Compound & Space group & Case & observed & Method & Remark & Result \\
\hline
tetragonal As2Cu4LiP & P4/mmm, No. 123 & - & - & PET-MAD-S 1.6 (machine-learned potential) & - & lowest optical phonon at the zone centre (negative if imaginary) -93.17 cm⁻¹ \\
SbSBr & Pnma & - & a = 8.2, b = 3.95, c = 9.7 Å (diffraction, on the paper's own axes), density 4.94 g/cm³ (298 K, X-ray) & PBE+D3(BJ) & - & lattice constant a 8.191 Å; lattice constant b 3.935 Å; lattice constant c 9.728 Å; density 4.951 g/cm³; mean distance to the nearest neighbour 2.659 Å; shortest distance from Sb to its first shell of neighbours 2.515 Å \\
rhombohedral MgO6Si2Zn & R3, No. 146 & - & - & PW91 & - & electron effective mass 0.39 electron masses \\
orthorhombic AsBInSb & Pmm2, No. 25 & - & - & PET-OMat-S (machine-learned potential) & - & lowest optical phonon at the zone centre (negative if imaginary) 20.08 cm⁻¹ \\
triclinic FeGe2SeTe2 & P1, No. 1 & - & - & PET-OMat-S (machine-learned potential) & not the ground state & volume 25.1 Å³ per atom \\
PtFe & R-3m & - & PtFe (P4/mmm): density 15.5 g/cm³ (equiatomic permanent-magnet alloy) & DFT-PBEsol & - & density 15.33 g/cm³; mean distance to the nearest neighbour 2.666 Å; lattice constant a 2.691 Å; lattice constant c 13.00 Å; mean distance from the Pt site to its 12 nearest neighbours 2.679 Å \\
WRe & Pm-3m & at 16 GPa & - & DFT-PBE & - & lattice constant a 3.103 Å; density 20.57 g/cm³; mean distance to the nearest neighbour 2.687 Å; mean distance from the W site to its 8 nearest neighbours 2.687 Å \\
Zn3SSeTe & P3m1 & -1% biaxial strain in the (0001) plane & - & MACE-MPA-0 (machine-learned potential) & - & energy relative to the unstrained cell 1.588 meV/atom; mean in-plane stress, positive in tension -1.053 GPa \\
Hf2SSe3 & - & sheet, +3% biaxial strain in its plane & - & DFT-PBE & without LO-TO splitting & highest zone-center phonon 276 cm⁻¹ \\
monoclinic NiRuSi4 & C2/m, No. 12 & - & - & DFT-PBE & - & density of states within about 0.4 eV of the Fermi level 0.275 states/eV per atom \\
tetragonal BaP2Ru2 & I4/mmm, No. 139 & - & - & DFT-PBE & - & resistivity times mean free path, ρλ (along c) 32.29 10⁻¹⁶ Ω m² \\
trigonal S3SeSn2 & P3m1, No. 156 & on the lattice of W2S3Se & - & optB86b-vdW & - & density of states within about 0.2 eV of the Fermi level 0.474 states/eV per atom \\